DFT results

As<sub>2</sub>Ca<sub>2</sub>Zn (Cmc2<sub>1</sub>, No. 36), evaluated at temperature T = 300 K | r2SCAN | κ-weighted median phonon group velocity for transport along the least conductive direction: 2.0 km/s | median lifetime of the phonons responsible for heat conduction along the hardest heat-flow direction: 10 ps
Mn3Pt (P-4m2), at 600 K | r2SCAN | median mean free path of heat carriers: 5.4 nm | median speed of heat-carrying phonons: 2.1 km/s | median heat-carrier lifetime: 2.7 ps
Ag<sub>2</sub>CuO<sub>12</sub>P<sub>4</sub> (C2/c, No. 15) | r2SCAN and HSE06 | highest polar longitudinal optical phonon frequency: 1310 cm^-1
CaTaWO6 (P42nm), at 600 K | r2SCAN+U | phononic part of the thermal conductivity for heat flow along the crystallographic a axis: 3.6 W/m-K | lattice thermal conductivity κ<sub>l</sub> in the b direction: 3.6 W/m-K | κ<sub>ph</sub> ∥ c: 3.0 W/m-K
AgKS<sub>2</sub>SeZr (P2<sub>1</sub>/m, No. 11) | r2SCAN | square root of the per-axis mean-square displacement (MSD) of K at 298 K: 0.160 Å | square root of the per-axis mean-square displacement (MSD) of Ag at 298 K: 0.137 Å | square root of the per-axis mean-square displacement (MSD) of Zr at 298 K: 0.099 Å | square root of the per-axis mean-square displacement (MSD) of Se at 298 K: 0.115 Å | square root of the per-axis mean-square displacement (MSD) of S at 298 K: 0.100 Å
Rb2FeI4 (P21) | r2SCAN+U+rVV10 and HSE06 | ε<sub>∞</sub>: 3.24 | ionic dielectric constant ε<sub>ion</sub>: 4.31 | refractive index (RI): 1.80 | birefringence: 0.015 | sub-gap reflectivity R: 0.082 | electronic polarizability α<sub>e</sub>: 30.7 Å³ per formula unit
B<sub>2</sub>Ir<sub>2</sub>La<sub>3</sub>N<sub>3</sub> (I4/mmm, No. 139) | PBEsol+SOC | EPC constant λ: 0.36 | share of the total EPC constant due to the three lowest-frequency phonon branches: 14 % | superconducting transition temperature: 0.18 K | superconducting critical temperature T<sub>c</sub> (anisotropic calculation): 0.26 K | T<sub>c</sub>^McMillan: 0.22 K | T<sub>c</sub>^AD: 0.23 K
Fe(C<sub>4</sub>H<sub>4</sub>N<sub>8</sub>)(SCN)<sub>2</sub>·2H<sub>2</sub>O (P-1, No. 2) | r2SCAN+rVV10 | average volume per atom: 10.9 A^3/atom [expt.: volume 11.85 Å³/atom (173 K, diffraction)]